DFT results

Ti3MoC3N (Amm2)
functional: DFT-HSE06
mean density of states in a window of roughly ±0.2 eV centred on E_F: 0.320 states/eV per atom

Ge5Si3 (Cm)
functional: DFT-r2SCAN
cell volume per atom: 21.7 Å3/atom

BaMgGeSe4 (P4/nbm)
functional: DFT-PBEsol
Debye temperature derived from elastic moduli: 173.7 K

VTaCSe2 (P3m1), +1.5% isotropic strain within the (11-20) plane
functional: r²SCAN+D3(BJ)
cell volume per atom: 16.4 Å3/atom

Al3As2Sb (P3m1)
functional: PET-OMat-S (machine-learned potential)
second-order elastic constant C44: 30.43 GPa
isotropic Poisson ratio (VRH): 0.256
theoretical Vickers hardness (H_v, empirical model): 5.184 GPa
polycrystalline longitudinal elastic wave velocity v_l: 5.248 km s⁻¹
polycrystalline shear wave velocity: 3.007 km s⁻¹
Debye temperature derived from elastic moduli: 337.0 K

InAlPSb (Pmm2), at 2 GPa
functional: B3PW91
calculated electronic band gap: 1.34 eV

TiMoGeC3 (P3m1)
functional: PET-OMat-S (machine-learned potential)
cell volume per atom: 12.8 Å3/atom

Ag2CO3 (P21/m), -0.75% isotropic strain within the (010) plane
functional: PET-OMat-S+D3(BJ) (machine-learned potential)
cell volume per atom: 12.4 Å3/atom
experiment: unstrained Ag2CO3 (P21/m): volume = 12.57 Å³/atom (diffraction)

CuZn3Te4 (P-43m), -2% isotropic strain within the (110) plane
functional: MACE-MPA-0 (machine-learned potential)
cell volume per atom: 28.6 Å3/atom

TiRu2NiAl2 (Cmmm), same cell size and shape as TiRu2RhAl2
functional: DFT-PBEsol
remark: without LO-TO splitting
highest phonon wavenumber at q = 0 (without LO–TO splitting): 338 1/cm

Al3ScO6 (R-3)
functional: evGW0@r²SCAN
calculated electronic band gap: 7.11 eV

AgAlO2 (P63/mmc), +3% uniaxial strain along [0001]
functional: PET-OMAD-S (machine-learned potential)
strain-induced change in total energy: 12.81 meV atom⁻¹
uniaxial stress (tension positive): 12.11 GPa

KNa2VO4 (I-42m), at 2.5 GPa
functional: DD-PBE0
calculated E_g^dir: 7.644 eV

HfV2In4 (I4/mmm)
functional: DFT-r2SCAN
cell volume per atom: 19.2 Å3/atom

Sr4SnTe5 (I4/mmm), under uniaxial strain of -0.75% in the [001] direction
functional: WC
strain-induced change in total energy: 0.587 meV atom⁻¹
uniaxial stress (tension positive): -0.740 GPa

CoSi2N2S2 (C2/m), at 2 GPa
functional: revTPSS
net magnetic moment μ: 0.14 Bohr magnetons per atom

t-HfO2, under +3.6% shear between [001] and [110]
functional: DFT-r2SCAN
strain-induced change in total energy: 0.824 meV atom⁻¹
τ: 0.671 GPa

WMoSi4 (P4/mmm)
functional: WC
cell volume per atom: 13.5 Å3/atom

AgInSn (Pmc21)
functional: TM
mean density of states in a window of roughly ±0.4 eV centred on E_F: 0.387 states/eV per atom

BaSrAuBi (F-43m)
functional: DFT-r2SCAN
calculated E_g^dir: 1.105 eV

Sn2SiGe2 (Imm2)
functional: SevenNet-l3i5 (machine-learned potential)
bulk modulus B_0: 60 GPa

MgCdZn2Te4 (R3m)
functional: DSH+SOC
calculated E_g^dir: 2.119 eV

TiSn2Se6 (C2/m)
functional: DFT (LDA)
cell volume per atom: 23.3 Å3/atom

SnGe2 (P-3m1), -0.5% biaxial strain in the (0001) plane
functional: DFT (LDA)
calculated electronic band gap: 0.00 eV